Simulation summary

Fe3Al2Pb (space group P-3m1) by WC -> E_f 0.09 eV per atom
trigonal ordered In₀.₂₅Al₀.₇₅P₀.₇₅As₀.₂₅ (space group P3m1), in the unit cell of InGa₃P₃As by r2SCAN+rVV10 -> calculated minimum vertical band gap 2.070 eV
antiperovskite MgCo₃C by OFR2 (remark: doubtful: the result may have an error that comes from the set-up or the analysis) -> DOS near EF (about ±0.4 eV) 0.684 states/eV per atom, spin polarisation in the vicinity of the Fermi level -20.56 %
L10-ordered MnIr by PBEsol+SOC -> calculated VBM–CBM gap 0.00 eV
ScHBrI (space group P63mc), on the lattice of YHBrI by r2SCAN+D3(BJ) -> lowest optical-branch frequency at the BZ center (negative for an imaginary mode) 12.10 1/cm
CsCl-type potassium hydride, biaxially strained by -1.2% in the (001) plane by PET-OMat-S+D3(BJ) (machine-learned potential) -> atomic volume 18.0 Å^3/atom; vs observed: unstrained KH (Fm-3m): volume 23.15 Å³/atom (diffraction)
monoclinic Ga₃V₂ (space group C2/m) by TASK -> DOS near EF (about ±0.2 eV) 0.344 states/eV per atom
In2Au3Sb5 (space group R3m) by r2SCAN -> atomic volume 31.3 Å^3/atom